InSe₃ (indium selenide) [P1], selenium-site bismuth (Bi_Se) (site 6 of 6), with 2.78% bismuth
functional: HSE06+D3(BJ)
theoretical maximum gap around the Fermi energy: 0.896 eV
theoretical electronic gap between occupied and empty levels: 0.896 eV
total magnetization of the cell: 1 μ_B
largest atomic spin magnetic moment: 0.305 μ_B

In₂Ga₂Al₃P₇ (indium gallium aluminum phosphide) [P1], neutral phosphorus-on-indium antisite (P_In) (site 1 of 2), supercell size: 28 atoms
functional: PBEsol+D3
theoretical maximum gap around the Fermi energy: 0.304 eV
theoretical electronic gap between occupied and empty levels: 0.278 eV

HgZn₃SeTe₃ [R3m], mercury-site aluminum (Al_Hg) (site 2 of 2), with 16.7% aluminum
functional: HSE06
theoretical maximum gap around the Fermi energy: 0.851 eV
theoretical electronic gap between occupied and empty levels: 0.000 eV

Cs₂ScCoBr₆ (cesium scandium cobalt bromide) [P3̄m1], neutral native cesium interstitial (Csᵢ), supercell size: 30 atoms
functional: B3LYP
theoretical maximum gap around the Fermi energy: 2.112 eV
theoretical electronic gap between occupied and empty levels: 2.112 eV
total magnetization of the cell: 5 μ_B
largest atomic spin magnetic moment: 1.867 μ_B

Mg₂Cd₂HgTe₅ (magnesium cadmium mercury telluride) [C2]
functional: HSE06
theoretical maximum gap around the Fermi energy: 1.839 eV
theoretical electronic gap between occupied and empty levels: 1.839 eV

Ag₂HgSiSe₃Te [Cm]
functional: B3LYP
theoretical maximum gap around the Fermi energy: 1.013 eV
theoretical electronic gap between occupied and empty levels: 1.013 eV

Tl₂InBiBr₆ (thallium indium bismuth bromide) [R3]
functional: HISS
theoretical maximum gap around the Fermi energy: 2.448 eV
theoretical electronic gap between occupied and empty levels: 2.448 eV

Lu2MoO6 [I-42m], Zr substituting for Lu, 1 in 8
functional: HSE06
theoretical maximum gap around the Fermi energy: 3.256 eV
theoretical electronic gap between occupied and empty levels: 1.373 eV
total magnetization of the cell: 1 μ_B
largest atomic spin magnetic moment: 0.492 μ_B

K₂P₃ (potassium phosphide) [Fddd]
functional: GW (G₀W₀@r2SCAN)
theoretical maximum gap around the Fermi energy: 2.332 eV
theoretical electronic gap between occupied and empty levels: 2.332 eV

CoC₁₄N₂H₁₈O₅ [Pm], oxygen-site fluorine (F_O) (site 1 of 5), 1/5 substitution
functional: r2SCAN+rVV10
theoretical maximum gap around the Fermi energy: 0.989 eV
theoretical electronic gap between occupied and empty levels: 0.586 eV

K₂H₂AlOF₅ [Cmcm]
functional: evGW0@r2SCAN
theoretical maximum gap around the Fermi energy: 10.69 eV
theoretical electronic gap between occupied and empty levels: 10.69 eV

Ca₃MnNiO₆ (calcium manganese nickel oxide) [R3̄c], neutral native oxygen interstitial (Oᵢ), supercell size: 44 atoms
functional: HSEsol
remark: not the ground state
theoretical maximum gap around the Fermi energy: 3.660 eV
theoretical electronic gap between occupied and empty levels: 3.660 eV
total magnetization of the cell: 20 μ_B
largest atomic spin magnetic moment: 2.695 μ_B

CdI2-type HfS₂, hafnium-site barium (Ba_Hf), 1/9 substitution
functional: LDA
theoretical maximum gap around the Fermi energy: 1.107 eV
theoretical electronic gap between occupied and empty levels: 0.000 eV
observed: undoped HfS2 (1T, CdI2-type, P-3m1): band gap 1.99 eV (300 K, optical absorption)

Ca₃NbN₃ (calcium niobium nitride) [Cmcm]
functional: HSE06
theoretical maximum gap around the Fermi energy: 1.250 eV
theoretical electronic gap between occupied and empty levels: 1.250 eV

Ge₁₁Si [Pm], silicon-site aluminum (Al_Si), 1/4 substitution
functional: AK13
theoretical maximum gap around the Fermi energy: 0.756 eV
theoretical electronic gap between occupied and empty levels: 0.000 eV

In5Al2Sb7 [Cm], Hg substituting for Al (site 1 of 2), 1 in 6
functional: r2SCAN
theoretical maximum gap around the Fermi energy: 0.306 eV
theoretical electronic gap between occupied and empty levels: 0.000 eV